Simulation summary

Crystal, Symmetry, Case, observed, Method, Result
triclinic Fe2B2O5, "P-1, #2", -, -, r²SCAN+D4, spin moment of Fe 3.38 μB
Ni2ZrSn, Fm-3m, -, -, r2SCAN meta-GGA, longitudinal speed of sound 5.14 km/s
beta-Cs2SO4, -, -, volume = 20.00 Å³/atom (diffraction), r²SCAN+rVV10, volume 19.6 Å³ per atom
cubic Os4CeP12, "Im-3, #204", -, "bulk modulus = 150 GPa (filled skutterudite, LaFe4P12 type, x-ray diffraction)", r2SCAN meta-GGA, bulk modulus 189 GPa
wurtzite CdSe, -, -, static permittivity = 9.7 (low frequency), revPBE+D3, static dielectric constant 10.3
γ-WO3, -, using the r²SCAN-relaxed structure, "smallest direct gap = 3.5 eV (direct optical gap, photoelectrochemical)", B3LYP, calculated least direct gap 3.29 eV
half-Heusler SnPdHf, -, -, -, optB86b-vdW, calculated band gap 0.40 eV
cubic MnFe2Si, "Fm-3m, #225", -, volume = 10.92 Å³/atom (diffraction), DFT (PBE), volume 10.9 Å³ per atom
Sr2CaWO6, P21/c, on the r2SCAN structure, "band gap = 3.6 eV (powder, diffuse reflectance)", "r²SCAN with independent particles and HSE06's gap, where absorption reaches 1 per μm", calculated optical gap 4.91 eV
monoclinic W2YbKO8, "C2/c, #15", -, -, DFT-LDA, spin moment of Yb 0.84 μB
orthorhombic NiYSi3, "Cmmm, #65", -, NiYSi3 (Amm2): volume = 16.59 Å³/atom (diffraction), HSEsol, volume 15.8 Å³ per atom
cubic SiP2, -, -, volume = 15.28 Å³/atom (diffraction), rVV10, volume 16.3 Å³ per atom
rock salt MgS, "Fm-3m, #225", -, -, r2SCAN meta-GGA, isotropic shear modulus 58.0 GPa; isotropic Young's modulus 140 GPa; isotropic Poisson's ratio 0.210; elastic constant C11 153 GPa; elastic constant C12 44.7 GPa; elastic constant C13 44.7 GPa
Zn2Mo3O8, P63mc, -, "a = 5.775, c = 9.915 Å (hexagonal)", MS2, lattice constant a 5.754 Å; lattice constant c 9.918 Å
monoclinic ZrCa3Si2O9, "P21/c, #14", -, volume = 13.05 Å³/atom (diffraction), HSE06+D3, volume 12.7 Å³ per atom
monoclinic Mo3K2O10, "C2/c, #15", -, -, DFT-LDA, electronic permittivity 3.56